Simulation summary

## rhombohedral ordered Ge0.9Si0.1 (R3m), uniaxial [11-20] strain of +2%
HSEsol results
calculated bandgap: 0.71 eV

## TaWS2Se2 (P-6m2), -0.8% uniaxial strain along [11-20]
DFT (LDA) results
near-Fermi-level density of states (DOS, window half-width ≈ 0.2 eV): 0.462 states/eV per atom

## rhombohedral ordered Sn0.5Ge0.5Se0.5Te0.5 (R3m), shear strain of +3.38% between the [0001] and [1-100] directions
HSE06@PBE results
calculated lowest direct bandgap: 0.550 eV

## ZrTaWSi6 (P2), +1.5% uniaxial strain along [010]
RPBE results
near-Fermi-level density of states (DOS, window half-width ≈ 0.2 eV): 0.310 states/eV per atom

## trigonal Be3CS (P3m1), ε_biax = -2.4% in the (0001) plane
PET-MAD-S 1.6+D3(BJ) (machine-learned potential) results
remark: doubtful: it relaxed to a cell whose proportions differ from the given one's by over 8%
cell volume per atom: 10.8 Å^3/atom

## MnHg (Pm-3m)
LDA (VWN) results
near-Fermi-level density of states (DOS, window half-width ≈ 0.4 eV): 0.641 states/eV per atom
maximum spin magnetic moment on a single atom: 3.402 Bohr magnetons
measured: ordered moment = 3.9 μB (for Mn, neutron diffraction)

## orthorhombic ordered Mg0.5Hg0.5Se0.25Te0.75 (Fmm2)
DFT-r2SCAN results
hole effective mass m_h* harmonically averaged over directions: 0.235 mₑ

## trigonal SnPb2Se2Te (P3m1)
DFT-r2SCAN results
remark: doubtful
hole effective mass m_h* harmonically averaged over directions: 0.101 mₑ

## orthorhombic ZrTaV2Si4 (Pmmm)
DFT-PBE results
near-Fermi-level density of states (DOS, window half-width ≈ 0.2 eV): 0.614 states/eV per atom

## tetragonal stannous fluoride, ε_biax = +1% in the (001) plane
DFT-PBEsol results
strain energy E_s: -0.034 meV/atom
mean in-plane stress σ_∥ (positive = tensile): 0.402 GPa

## orthorhombic AlB3N4 (Imm2), at a pressure of 0.5 GPa
GFN1-xTB (tight binding) results
CBM effective mass: 1.10 mₑ

## trigonal Hg2AsCl (P3m1)
SevenNet-0 (machine-learned potential) results
formation energy: -0.14 eV/atom

## orthorhombic AgNaS (Cmcm)
AM05 results
calculated bandgap: 1.69 eV

## orthorhombic ordered In0.5Al0.5P0.5Sb0.5 (Pmm2), under uniaxial strain of +2.4% in the [001] direction, other dimensions fixed
PBEsol+D3(BJ) results
remark: without LO-TO splitting
ω_max(Γ): 379 1/cm

## trigonal TaSiC2 (P3m1), ε_biax = -0.5% in the (10-10) plane
SevenNet-l3i5 (machine-learned potential) results
strain energy E_s: 0.629 meV/atom
mean in-plane stress σ_∥ (positive = tensile): -1.635 GPa

## trigonal ordered Mg0.25Cd0.25Zn0.5S (P3m1), uniaxial [11-20] strain of -1.5%
r2SCAN+D3(BJ) results
calculated bandgap: 2.05 eV

## orthorhombic ordered NiGe0.5Si0.5 (Pmc21), uniaxial [100] strain of -2.4%
RPBE results
remark: doubtful: it includes the strain energy of another functional's geometry
strain energy E_s: 2.262 meV/atom

## Si4Ge3Sn (P3m1)
SCAN results
remark: doubtful: it includes the strain energy of another functional's geometry
formation energy: 0.09 eV/atom

## Al2SiO5 (Cmcm)
DFT-PBEsol results
formation energy: -2.95 eV/atom
measured: Al2SiO5 (sillimanite, Pnma): formation enthalpy = -623.7 kcal/mol (291 K)

## monoclinic GeSi2O6 (C2)
DFT-HSE06 results
calculated bandgap: 6.50 eV

## matlockite-type bismuth oxychloride, uniaxial [001] strain of -2%
PBE+D3(BJ) results
cell volume per atom: 18.4 Å^3/atom
measured: unstrained BiOCl (P4/nmm): volume = 18.49 Å³/atom (293 K, diffraction)

## rhombohedral Sn2CGe (R3m)
PET-OMAD-S (machine-learned potential) results
C44: 34.09 GPa

## rhombohedral Ag3Co3Sn2 (R3m), magnetic ordering: ferromagnetic
DFT-PBE results
near-Fermi-level density of states (DOS, window half-width ≈ 0.4 eV): 0.869 states/eV per atom
spin polarisation near the Fermi level: -48.28 %
maximum spin magnetic moment on a single atom: 1.280 Bohr magnetons

## tetragonal MnFePd (I4mm), shear strain of +2.4% between the [001] and [100] directions
DFT-PBE results
magnetic moment: 0.00 Bohr magnetons per atom

## rhombohedral In2NS (R-3m)
PET-OMat-S (machine-learned potential) results
formation energy: 0.02 eV/atom

## rock-salt potassium chloride, ε_biax = -3.6% in the (001) plane
DFT-PBEsol results
calculated lowest direct bandgap: 5.255 eV
measured: unstrained KCl (NaCl type, Fm-3m): band gap = 8.5 eV

## tetragonal Co4AgCu3 (I4/mmm), uniaxial [001] strain of +2.4%
DFT-PBE results
cell volume per atom: 12.3 Å^3/atom

## rhombohedral ordered In0.4Ga0.4Al0.2As (R3m)
PET-OMat-S (machine-learned potential) results
cell volume per atom: 26.1 Å^3/atom

## Sn2TeSe (Pmc21)
DFT-PBE results
remark: doubtful: it includes the strain energy of another functional's geometry
formation energy: -0.33 eV/atom

## PtPd3 (R-3m)
WC results
calculated bandgap: 0.00 eV

## trigonal TiSiC2 (P3m1), under biaxial strain of +2% in the (0001) plane, other dimensions fixed
DFT-PBE results
average nearest-neighbour interatomic distance: 1.947 Å
minimum first-shell distance around C: 1.901 Å
distance from C to its farthest first-shell neighbor: 2.144 Å

## trigonal CoNiCu2 (P3m1), ε_biax = -3% in the (0001) plane
DFT (LDA) results
near-Fermi-level density of states (DOS, window half-width ≈ 0.2 eV): 0.883 states/eV per atom
avg. Fermi velocity v_F: 3.292 10⁵ m/s
spin polarisation near the Fermi level: -62.47 %
maximum spin magnetic moment on a single atom: 1.651 Bohr magnetons